Computed values

According to r2SCAN meta-GGA, B2 HfCo (Pm-3m) has a heat of formation of -0.41 eV per atom. Measurements on HfCo (Pm-3m) find a formation enthalpy of -85.6 kJ/mol (298 K, direct synthesis calorimetry).
According to r2SCAN meta-GGA, rhombohedral IrBS3 (R-3) has a heat of formation of -0.45 eV per atom.
At the r2SCAN meta-GGA level, trigonal Cs7Sm2Zn7 (P-3m1) shows a heat of formation of -0.08 eV per atom.
At the r2SCAN meta-GGA level, tetragonal CaPtZn4Si2 (P4/mmm) shows a heat of formation of -0.38 eV per atom.
At the r2SCAN meta-GGA level, orthorhombic FeSeI (I2_12_12_1) shows a heat of formation of -0.28 eV per atom.
At the r2SCAN meta-GGA level, orthorhombic CePtSi (Imm2) shows a heat of formation of -1.17 eV per atom.
At the GGA-PBE level, hexagonal TlBr (P6_3/mmc) shows a heat of formation of -0.85 eV per atom. In experiments on TlBr (Pm-3m), the formation enthalpy is -173.2 kJ/mol (298.15 K).
At the r2SCAN meta-GGA level, Na3CaBiO5 (P-1) shows a heat of formation of -1.88 eV per atom.